| compound | symmetry | system | theory | result | experimental value |
|---|---|---|---|---|---|
| SnPt₂TeS₂Se₃ | - | ultrathin sheet | GGA-PBEsol | lattice constant a 3.723 Å; lattice constant b 19.17 Å; mean distance to the nearest neighbour 2.478 Å; height between the outermost atoms 3.166 Å | - |
| ordered InSe₀.₇₅S₀.₂₅ | Pm3̄m, no. 221 | +3% axial strain in the [111] direction | GGA-PBEsol | lattice constant a 5.775 Å; density 6.287 g/cm³; mean distance to the nearest neighbour 2.887 Å; shortest distance from S to its first shell of neighbours 2.887 Å; longest distance from S to its first shell of neighbours 2.887 Å; mean transverse strain -1.224 % | - |
| GdFe₆Ag₂Sn₄ | P6/mmm, no. 191 | - | PBE+U | lattice constant a 5.282 Å; lattice constant c 9.230 Å | - |
| Ba₂Bi₂O₂Se₃ | C2/m, no. 12 | +1.5% axial strain in the [010] direction | GGA-PBEsol | lattice constant a 13.82 Å; lattice constant b 4.232 Å; lattice constant c 9.740 Å; density 6.748 g/cm³; mean distance to the nearest neighbour 2.493 Å; shortest distance from Ba to its first shell of neighbours 2.604 Å | - |
| Co₆Cd₄B | P6₃/mmc, no. 194 | - | GGA-PBE | lattice constant a 5.291 Å; lattice constant c 13.34 Å | - |
| LiSr₂CoN₂ | P4₂/mnm, no. 136 | non-spin-polarized | GGA-PBE | lattice constant a 5.348 Å; lattice constant c 7.432 Å; density 4.205 g/cm³; mean distance to the nearest neighbour 2.105 Å | LiSr2CoN2 (P42/mnm): a = 5.433, c = 7.353 Å (single crystal, 293 K, single-crystal X-ray diffraction) |
| Hf₂TiN₃ | Immm, no. 71 | (010) in-plane biaxial strain of -3% | GGA-PBEsol | lattice constant a 3.031 Å; lattice constant b 4.465 Å; lattice constant c 9.073 Å; density 12.09 g/cm³; mean distance to the nearest neighbour 2.124 Å; shortest distance from Ti to its first shell of neighbours 2.109 Å | - |
| frohbergite (FeTe₂) | - | +2% axial strain in the [010] direction | GGA-PBE | lattice constant a 5.239 Å; lattice constant b 6.382 Å; lattice constant c 3.887 Å; density 7.947 g/cm³; mean distance to the nearest neighbour 2.571 Å; shortest distance from Te to its first shell of neighbours 2.571 Å | FeTe2 (Pnnm): a = 5.29, b = 6.27, c = 3.86 Å (on the paper's own axes); unstrained FeTe2 (Pnnm): density 8.094 g/cm³ (300 K) |
| GaIn3Sb4 | Amm2 | +3.6% uniaxial strain along [010] | GGA-PBEsol | lattice constant a 4.536 Å; lattice constant b 9.417 Å; lattice constant c 12.59 Å; density 5.565 g/cm³; mean distance to the nearest neighbour 2.760 Å; shortest distance from Sb to its first shell of neighbours 2.714 Å | - |
| TiSnSi₈C₁₀ | R3m, no. 160 | - | GGA-PBEsol | lattice constant a 3.144 Å; lattice constant c 77.80 Å; density 3.824 g/cm³; mean distance to the nearest neighbour 1.901 Å | - |
| RhIrO₄ | Cmmm, no. 65 | - | GGA-PBEsol | lattice constant a 6.297 Å; lattice constant b 6.351 Å; lattice constant c 3.117 Å; density 9.567 g/cm³; mean distance to the nearest neighbour 1.945 Å; shortest distance from Ir to its first shell of neighbours 1.923 Å | - |
| Mn₁₁ZnO₁₆ | C2, no. 5 | - | PBE+U | lattice constant a 9.554 Å; lattice constant b 8.228 Å; lattice constant c 8.318 Å; β of the conventional cell 90.10 ° | - |